crystal & space group & system & theory & result & experimental value \\
\hline
CeFeIrP2 & I-4m2 & - & PET-OMat-S (machine-learned potential) & volume 15.5 Å3/atom & - \\
Ti2WGe6 & C222 & -3% biaxial strain in the (001) plane & LDA & calculated energy gap 0.00 eV & - \\
YScIn₂N₄ & Cm, No. 8 & (100)-plane biaxial strain: -2% & revTPSS & calculated energy gap 1.23 eV & - \\
Cd₂SnSe₃ & P3̄m1, No. 164 & - & LDA & electronic density of states near the Fermi level (within about 0.2 eV) 0.119 states/eV per atom & - \\
K₄Cd₂CS₂ & P4/mmm, No. 123 & - & revPBE & electronic density of states near the Fermi level (within about 0.2 eV) 0.572 states/eV per atom & - \\
KPtS₆I & P312, No. 149 & (101̄0)-plane biaxial strain: -1.5% & GGA-PBEsol & volume 26.4 Å3/atom & - \\
SiS2-type BeCl₂ & - & +1.5% strain applied along the [001] axis & rev-vdW-DF2 & hole effective mass (harmonic mean over directions) 2.754 mₑ; E_strained − E_unstrained 0.952 meV per atom; uniaxial stress (tension positive) 1.049 GPa & - \\
CdCl2-type CoCl₂ & - & (0001)-plane biaxial strain: -2.25% & rev-vdW-DF2 & volume 19.3 Å3/atom & unstrained CoCl2 (R-3m): volume = 21.09 Å³/atom (diffraction) \\